Computed values

When AlB4C6N2 (space group Amm2, orthorhombic) is calculated with DFT-r2SCAN, the calculated band gap is 1.34 eV.

We ran DFT-r2SCAN on CuS8Ti4 (space group F-43m, cubic) and found that its bulk modulus is 75 GPa.

When Cu3LiPt5 (space group P-31m, trigonal) is calculated with DFT-r2SCAN, the shear modulus is 79 GPa and the Young's modulus is 210 GPa.

Experiment gives Mn2SiO4 (Pnma) a bulk modulus of 128.8 GPa (ultrasonic resonance). When Mn2SiO4 (space group Pnma) is calculated with r²SCAN+U, the bulk modulus is 129 GPa.

When Cs6WO4TeF2 (space group F-43m) is calculated with DFT-HSE06, the calculated band gap is 2.74 eV.

We ran r²SCAN+U on CoO6Sr2U (space group P21/c, monoclinic) and found that its formation energy is -2.95 eV per atom.

We ran r²SCAN+U on Cl6PdTi (space group I4122, tetragonal) and found that its magnetic moment is 0.00 μB per atom.

When Mo7N12Ta (space group Cm, monoclinic) is calculated with DFT-r2SCAN, the formation energy is -0.63 eV per atom.

We ran rev-vdW-DF2 on Br2F2Sn (space group I4/mmm, tetragonal) and found that its formation energy is -1.55 eV per atom.

We ran r²SCAN+U on Mg3CoV4P16O48 (space group P2) (remark: the magnetic order is undecided) and found that its largest atomic moment is 2.63 μB, its magnetisation is 0.12 T and its lead of parallel spins over the best other order is -2 meV per magnetic atom.

We ran DFT-r2SCAN on GaMgPd2 (space group P63/mmc, hexagonal) and found that its volume is 16.5 Å³ per atom.

When P(S) in Be2CuGaS4 (space group I-4, tetragonal) is calculated with r²SCAN, against HSE06's band edges, the defect's donor level, below the conduction-band bottom is 3.34 eV, the defect's acceptor level, above the valence-band top is 1.21 eV, the defect's deepest level, from the nearer band edge is 1.21 eV, the peak energy of the acceptor's emission is 1.95 eV and the defect's classical barrier to capture is 4.38 eV.

We ran DFT-r2SCAN on the (010) surface of Si5O4N4 (space group Pca21) and found that its surface energy is 2.68 J/m².

We ran DFT-r2SCAN on Li3Ta3B8 (space group R-3m) and found that its density is 7.11 g/cm³, its energy above competing phases is 48 meV/atom, its cohesive energy is 6.13 eV/atom and its states at Fermi level is 0.23 per eV per atom.

We ran DFT-r2SCAN on Zr5RuN3 (space group P4/mmm) and found that its formation energy is -1.45 eV per atom.

When BrN3Sc4 (space group P63/mmc, hexagonal) is calculated with DFT-r2SCAN, the formation energy is -1.87 eV per atom.